DFT results

Formula; Symmetry; System; Theory; Remark; Result; lab value
Mo2WMn6Si3; C2/m; -; AM05; -; calculated energy band gap 0.00 eV; -
Sc3TaCo4; P4/mmm; (001) biaxial strain, ε = +1%; PBEsol; -; "DOS near E_F (about ±0.2 eV) 0.939 states/eV per atom; strain-induced change in total energy 1.733 meV/atom; average in-plane stress (tensile positive) 2.279 GPa"; -
Zn4SSe3; Amm2; under uniaxial strain of -1.5% in the [010] direction, other dimensions fixed; HSE06; -; calculated lowest direct bandgap 2.573 eV; -
Au2AgSn4; R-3m; -; HSE06; -; DOS near E_F (about ±0.2 eV) 0.364 states/eV per atom; -
BiSeBr; P21/m; -; rev-vdW-DF2; -; formation enthalpy -0.67 eV atom⁻¹; -
NiCo2Ga3; P4/mmm; -; LDA; -; V/N 11.4 A^3/atom; -
LiAlZr2O6; Pmm2; -; PBEsol; -; V/N 12.8 A^3/atom; -
TaNbMo8; P4/m; (100)-plane biaxial strain: +1%, cell clamped out of plane; r2SCAN; -; "average nearest-neighbor distance 2.752 Å; smallest first-neighbour distance of tantalum 2.787 Å; longest Ta bond length in the first coordination shell 2.800 Å"; -
In2S3; R-3c; +3.6% shear strain between [11-20] and [1-100]; PET-MAD-S 1.6 (machine-learned potential); -; "strain-induced change in total energy 2.383 meV/atom; tangential stress 0.973 GPa"; -
RhSeSO8; Cm; -; HSE06+D3(BJ); -; net magnetic moment μ 0.09 μ_B/atom; -
SnZnSe2; P3m1; -; HSE06+D3(BJ); -; formation enthalpy -0.46 eV atom⁻¹; -
S; I4/mmm; at 1 GPa; rVV10; -; V/N 22.1 A^3/atom; S (Fddd) at ambient pressure: volume 25.78 Å³/atom (diffraction)
L12 Pd3Sn; -; -; BEEF-vdW; -; "G_H 52.65 GPa; Young's modulus (Voigt–Reuss–Hill average) 139.5 GPa; elastic constant C11 184.8 GPa; elastic constant C12 107.2 GPa; elastic constant C44 64.62 GPa; ν (Hill average) 0.325"; -
CrCo3; Pmmm; -; TM; doubtful; calculated energy band gap 0.00 eV; -
Sc6Bi2SbTe3; C2/m; -; HSE12s+SOC; -; DOS near E_F (about ±0.4 eV) 0.465 states/eV per atom; -
Ag2O3; Fdd2; applied [010]–[001] shear of +3.38%; r2SCAN; -; "strain-induced change in total energy 2.406 meV/atom; tangential stress 1.821 GPa"; -